WC gives Ra1 S1 Sr1 Te1 (R3m) (+3% uniaxial deformation along [0001]) a calculated direct band gap of 1.939 eV.
PBEsol predicts that Cu2 Ga1 In1 O2 Se2 (Fmm2) (remark: without LO-TO splitting) has a highest Γ-point phonon frequency of 500 cm⁻¹.
r2SCAN predicts that ottemannite (ditin trisulfide) (+0.5% uniaxial deformation along [010]) has an average volume per atom of 24.9 Å^3/atom. Experiment gives unstrained Sn2S3 (Pnma) a volume of 23.34 Å³/atom (diffraction).
r2SCAN+SOC predicts that TaWMo4 (Cmmm) (-3% biaxial strain in the (010) plane) has an average volume per atom of 15.4 Å^3/atom.